First-principles data

Formula, Space group, Case, Method, Calculated band gap [eV], measured
B1 MgSe, -, -, WC, 1.81, "MgSe (zinc blende, F-43m): band gap 4.05 eV (300 K)"
hexagonal KZnAs, P6₃/mmc, "+1.5% uniaxial strain along [0001], other dimensions held", LAK, 1.09, -
O3-LiCoO₂, -, "+2.4% biaxial strain in the (0001) plane, other dimensions held", GLLB-SC, 2.40, -
alpha-quartz SiO2, P3121, at 8 GPa, GW (G₀W₀@PBE), 9.31, "SiO2 (hexagonal, P3121) at ambient pressure: band gap 8.9 eV (direct)"
C, Fd-3m, -, PBE+D2, 4.15, "band gap 5.4 eV (diamond, 298 K)"
tetragonal In, I4/mmm, at 0.5 GPa, r2SCAN, 0.00, "In (I4/mmm) at ambient pressure: band gap 0 eV (a metal, no gap)"
3C-SiC, -, at 4 GPa, r2SCAN, 1.71, "SiC (3C, F-43m) at ambient pressure: band gap 2.2 eV (298 K)"
tetragonal ordered Mg₀.₅Hg₀.₅S, P-4m2, +1% biaxial strain in the (001) plane, GW (G₀W₀@PBE), 1.97, -
Nb3Sb, Pm-3n, -3.6% uniaxial strain along [001], PBE, 0.00, "unstrained Nb3Sb (A15, Pm-3n): band gap 0 eV (a metal, no gap)"
antifluorite Li₂Se, Fm-3m, "+2% uniaxial strain along [111], other dimensions held", HSE06@PBE, 3.77, -
trigonal ordered Ga₀.₅Al₀.₅N, P3m1, on the lattice of InAlN2, GLLB-SC, 2.96, -
rhombohedral KYSe₂, R-3m, on the lattice of KYS2, PBE0@PBE, 3.17, -
tetragonal GaBP₂, P-4m2, -1% biaxial strain in the (001) plane, rSCAN, 0.49, -
rock-salt AgBr, -, -, GW (G₀W₀@PBE), 1.74, band gap 2.69 eV
tetragonal GeO₂, -, -, HSE06, 3.53, band gap 4.68 eV (rutile)
CuAu-type In₀.₅Ga₀.₅P, -, -, HSE06@PBE, 1.75, In0.5Ga0.5P (phase not stated): band gap 1.83 eV (p-type)